formula, symmetry, case, theory, remark, calculated band gap [eV], experiment
Ta2Pt, "I4/mcm, no. 140", -, hybrid DFT (HSE06), -, 0.0, -
YHg3, "P63/mmc, no. 194", "(10-10) facet, thickness t = 11.3 Å", hybrid DFT (HSE06), -, 0.0, "bulk YHg3 (P63/mmc): band gap 0 eV (a metal, no gap)"
Mg2PtSn, "P63/mmc, no. 194", -, hybrid DFT (HSE06), -, 0.0, -
K3Na3As2PH3, "R3, no. 146", -, DFT-PBEsol, -, 0.8, -
YGa3Al2, "P-3m1, no. 164", "(11-20) facet, thickness t = 9.0 Å", r2SCAN+SOC, -, 0.0, -
La12AgAu2Zn6Al3, "C2, no. 5", -, hybrid DFT (HSE06), -, 0.0, -
ScZr3In3, -, "(0001) surface slab, around 12 Å in thickness, indices relative to the ordered structure's axes", hybrid DFT (HSE06), -, 0.0, -
YPd2Sb, P63/mmc, "(11-20) surface, 11.3 Å film", vdW-DF2, -, 0.0, -
Ba2SiS5, "Cm, no. 8", -, hybrid DFT (HSE06), -, 2.5, -
RuIn3, -, "(100) surface slab, ~7 Å thick, outermost In replaced by Cd", HSEsol+SOC, -, 0.0, -
U2Ir2In, P4/mbm, "(100) surface, 7.6 Å film", hybrid DFT (HSE06), -, 0.0, -
double perovskite Sr2YSbO6, -, "(010) facet, thickness t = 8.8 Å", r2SCAN+SOC, -, 2.9, -
Sc2V2As3PO16, Cm, -, evGW0@r2SCAN, -, 3.6, -
ordered HfSe1.5Te0.5, "Pm, no. 6", "2D form, layer count 1", DFT (LDA), -, 0.0, -
Ga3Al2NP4, Cm, "(010) surface, 7.5 Å film", HISS, -, 2.6, -
Sc4TiIn5, "P4/mmm, no. 123", -, HISS, -, 0.0, -
Mn2Ni4Zn3, "C2/m, no. 12", -, HISS, -, 0.0, -
CaPtH4, Immm, "(100) surface, 5.8 Å film", DFT (LDA), -, 1.3, -
YScO3, "R-3, no. 148", "(10-11) facet, thickness t = 13.6 Å", hybrid DFT (HSE06), -, 4.4, "YScO3 (phase not stated): band gap 5.8 eV (film, co-sputtered on Ge)"
ordered ScSbSe1.5Te1.5, "Cm, no. 8", "2D form, 2-layer", HSE06+D3(BJ), -, 0.4, -
Pd2AuIn2, "P4/mbm, no. 127", "(100) facet, thickness t = 3.7 Å", DFT (r2SCAN), -, 0.0, -
ZrPtZn, "P-62m, no. 189", -, DFT (r2SCAN), -, 0.0, -
LiNbO3-type MgTiO3, R3c, -, hybrid DFT (HSE06), -, 5.2, MgTiO3 (R-3): band gap 3.7 eV (298 K)
TaPt2, "Immm, no. 71", -, hybrid DFT (HSE06), -, 0.0, -
RbNa2As, Pmmn, -, hybrid DFT (HSE06), -, 0.6, -
HfCuZn, P-62m, "(10-10) surface, 11.7 Å film", HSE12, -, 0.0, -
Cr3Fe, "R-3m, no. 166", "(0001) facet, thickness t = 6.4 Å", DFT (r2SCAN), doubtful, 0.0, -
NaHF2, "Pnnm, no. 58", "(001) facet, thickness t = 8.6 Å", SCAN+rVV10, -, 7.4, -
Fe7Co, "I4/mmm, no. 139", "(100) facet, thickness t = 4.0 Å", PBEsol+SOC, -, 0.0, -
Pd3Au8, "C2/m, no. 12", "(001) facet, thickness t = 9.9 Å", hybrid DFT (HSE06), -, 0.0, -
HfZrMo4O16, C2, -, hybrid DFT (HSE06), -, 4.4, -
LiCaGaF6, P312, "(11-20) surface, 7.6 Å film", sX-LDA, -, 7.5, -